DFT results

r2SCANh predicts that Rb4NaTa5O15 in Pm, #6 has an electronic dielectric constant of 4.53, a min ω_opt(Γ) of -22 cm-1 and a maximum zone-center phonon frequency with LO-TO splitting of 903 cm-1.
DFT-HSE06 gives Mg2CdO3 in P-3m1, #164 an electronic dielectric constant of 3.63, a min ω_opt(Γ) of 129 cm-1 and a maximum zone-center phonon frequency with LO-TO splitting of 653 cm-1.
r2SCANh gives Li2CaSiO4 in I-42m, #121 an electronic dielectric constant of 2.83, a min ω_opt(Γ) of 196 cm-1 and a maximum zone-center phonon frequency with LO-TO splitting of 1016 cm-1.
r2SCANh predicts that InCl2 in Pnna, #52 has an electronic dielectric constant of 3.20, a min ω_opt(Γ) of 16 cm-1 and a maximum zone-center phonon frequency with LO-TO splitting of 349 cm-1.
DFT-HSE06 predicts that TlAg(SeO4)2 in C2/m, #12 has an electronic dielectric constant of 3.21, a min ω_opt(Γ) of 26 cm-1 and a maximum zone-center phonon frequency with LO-TO splitting of 985 cm-1.
DFT-r2SCAN predicts that Sc2Zr5O13 in R3, #146 has an electronic dielectric constant of 4.87, a min ω_opt(Γ) of 75 cm-1, a maximum zone-center phonon frequency with LO-TO splitting of 755 cm-1 and a mean wavenumber of the polar vibrational modes of 141 cm-1.
DFT-HSE06 predicts that ThO2 in Fm-3m, #225 has an electronic dielectric constant of 4.28, a min ω_opt(Γ) of 271 cm-1 and a maximum zone-center phonon frequency with LO-TO splitting of 589 cm-1. Measurements on it find an electronic permittivity of 4.7 (295 K, infrared ellipsometry).
DFT-HSE06 gives SrBiO3 in P21/c an electronic dielectric constant of 5.69, a min ω_opt(Γ) of 59 cm-1 and a maximum zone-center phonon frequency with LO-TO splitting of 588 cm-1.